Calculated properties

crystal & symmetry & case & theory & result & observed \\
\hline
WC-type NNb & #187 & +1.5% biaxial strain in the (0001) plane & PBEsol & a-axis lattice constant 2.978 Å; c lattice constant 2.841 Å; density ρ 8.137 g/cc; mean distance to the closest neighbouring atom 2.230 Å; shortest Nb–neighbor distance in the first coordination shell 2.230 Å; maximum first-shell Nb–neighbour separation r$_{max}$ 2.230 Å & unstrained NNb (P-6m2): a = 2.94, c = 2.79 Å (diffraction); unstrained NNb (fcc, Fm-3m): density = 8.47 g/cm³ \\
Pt3Cd3Sn2 & Pm & - & PBEsol & a-axis lattice constant 5.703 Å; b lattice parameter 4.320 Å; density ρ 12.58 g/cc; mean distance to the closest neighbouring atom 2.712 Å; β angle of the conventional unit cell 92.27 degrees; shortest Pt–neighbor distance in the first coordination shell 2.639 Å & - \\